First-principles data

PBE0 gives monoclinic In2Ga2Te3Se3 (Cm, no. 8) a calculated smallest valence-to-conduction band gap at the same k-point of 1.680 eV.

SevenNet-l3i5 (machine-learned potential) predicts that ZrMn6GaSi5 (P-6m2) has a G_VRH of 98.07 GPa, an isotropic Young's modulus in the Voigt–Reuss–Hill (VRH) scheme of 247.3 GPa, a C11 of 289.0 GPa, a C12 of 108.6 GPa, a C13 of 87.18 GPa and a C33 of 423.2 GPa.

B1WC predicts that alpha-diarsenic tritelluride (-2.4% biaxial strain in the (100) plane) has a calculated band-gap energy of 0.87 eV. In experiments on unstrained As2Te3 (monoclinic, C2/m), the band gap is 1.0 eV (0 K).

GGA-PBEsol predicts that monoclinic CuBiO2 (P21/m, no. 11) (-1.5% biaxial strain in the (001) plane) has an energy difference ΔE with respect to the unstrained lattice of 2.295 meV per atom and a direction-averaged in-plane stress σip (positive for tension) of -1.359 GPa.

DD-r²SCANH gives trigonal AgScSe2 (P3m1, no. 156) a calculated band-gap energy of 2.10 eV.

r²SCAN gives orthorhombic TiNb11 (Cmmm, no. 65) (-1% uniaxial strain along [100]) an average volume per atom of 17.9 A^3/atom.

r²SCAN predicts that tetragonal Mn2AgAl3 (P4/mmm, no. 123) (-3% uniaxial strain along [001]) has a calculated band-gap energy of 0.00 eV.

GGA-PBEsol gives AlB2-type vanadium diboride a formation energy per atom of -0.80 eV/atom. In the lab, it shows a formation enthalpy of -203.7 kJ/mol (298 K, phase equilibria).